1. monoclinic gallia, (100) surface, 18.2 Å thick film: RPBE EA 4.81 eV; vs expt.: electron affinity 4 eV (single crystal, (100) face, photoemission spectroscopy)
2. RuNiSi<sub>4</sub> [No. 123], palladium-for-ruthenium substitution (Pd<sub>Ru</sub>), sublattice concentration 1/4: revTPSS average DOS within approximately ±0.4 eV of the Fermi level 0.274 states/eV per atom
3. ZnHfO<sub>3</sub> [No. 161], (11-20) surface, 5.3 Å thick film: PBE ionization potential 6.27 eV
4. TeO3 [Pnma], (100) surface, 7.9 Å film: PBE calculated bandgap 0.66 eV; vs expt.: bulk TeO3 (VF3-type rhombohedral (phase I, beta-TeO3), R-3c): band gap 3.25 eV (powder)